Simulation summary

Calculations on Ba2Mg17Co4 (I-42m, tetragonal) with GGA-PBE yield a largest on-site spin moment of 0.000 μ_B. With GGA-PBE, we obtain for Na2SeO (P31m, trigonal) a ρ of 2.899 g/cm^3, a mean distance to the closest neighbouring atom of 2.108 Å, a cell length a of 7.515 Å, a c of 4.952 Å and a mean first-shell distance at the Se site of 1.877 Å. Calculations on zirconium ditelluride (ZrTe2) (P63/mmc, hexagonal) with HSE yield a computed band gap of 0.00 eV. Calculations on Zr2V3C2N3 (I4mm, tetragonal) (in the unit cell of Zr2Nb3C2N3) with r²SCAN yield a net magnetization of 0.43 Bohr magnetons per atom. Calculations on AgP3 (Pm-3m) with DFT-LDA (remark: doubtful) yield a mean density of states in a window of roughly ±0.2 eV centred on EF of 0.511 states/eV per atom and a mean Fermi velocity ⟨vF⟩ of 7.256 10⁵ m/s. In experiments on BaS (Fm-3m), the band gap is 3.8 eV (rock salt, indirect). With RPBE, we obtain for NaCl-type barium sulfide a computed band gap of 2.32 eV. Calculations on InGaAlAs3 (Imm2, orthorhombic) with MACE-MPA-0 (machine-learned potential) yield an atomic volume of 25.5 A^3/atom. With GGA-PBE, we obtain for Pt4Pd (C2/m, monoclinic) (+1% equibiaxial strain in (001)) a mean density of states in a window of roughly ±0.2 eV centred on EF of 1.810 states/eV per atom, an E(ε) − E(0) of 2.291 meV per atom and a direction-averaged in-plane stress σip (positive for tension) of 2.368 GPa. Experimentally, unstrained NaCO2 (P21/c) has a volume of 11.92 Å³/atom (295 K, diffraction). Calculations on natroxalate (NaCO2) (+1% strain applied along the [010] axis) with GGA-PBEsol yield an atomic volume of 11.9 A^3/atom. Calculations on Fe2CoPt (Pmm2, orthorhombic) (+1.6% equibiaxial strain in (001), other strain components zero) with PBE+rVV10L yield a net magnetization of 1.97 Bohr magnetons per atom. Calculations on Hg4S3Se (P3m1, trigonal) with SevenNet-l3i5 (machine-learned potential) (remark: without LO-TO splitting) yield a highest-frequency Γ mode without LO–TO splitting of 260 cm^-1. Calculations on In2AlGaO6 (R3, rhombohedral) (under 6 GPa pressure) with RPBE yield a computed band gap of 2.49 eV. With LAK, we obtain for Pd2Ni2GeSi3 (Pm, monoclinic) (-0.5% equibiaxial strain in (001)) a computed band gap of 0.00 eV. With GGA-PBEsol, we obtain for InGaO3 (R32) (-2% biaxial strain in the (0001) plane) a cell length a of 5.178 Å, a c of 14.19 Å, a ρ of 7.033 g/cm^3, a mean distance to the closest neighbouring atom of 2.015 Å, a shortest center-to-vertex distance in the In coordination polyhedron of 2.072 Å and a longest center-to-vertex distance in the In coordination polyhedron of 2.253 Å. With GGA-PBEsol, we obtain for WMo (Cmmm, orthorhombic) (+0.5% strain applied along the [001] axis) a mean density of states in a window of roughly ±0.2 eV centred on EF of 0.527 states/eV per atom, a mean Fermi velocity ⟨vF⟩ of 8.002 10⁵ m/s, an E(ε) − E(0) of 0.344 meV per atom and an applied uniaxial stress (σ > 0 for tension) of 1.649 GPa. Calculations on TaHfCN (R3m, rhombohedral) with PET-OMAD-S (machine-learned potential) yield a formation energy per atom of -1.27 eV/atom.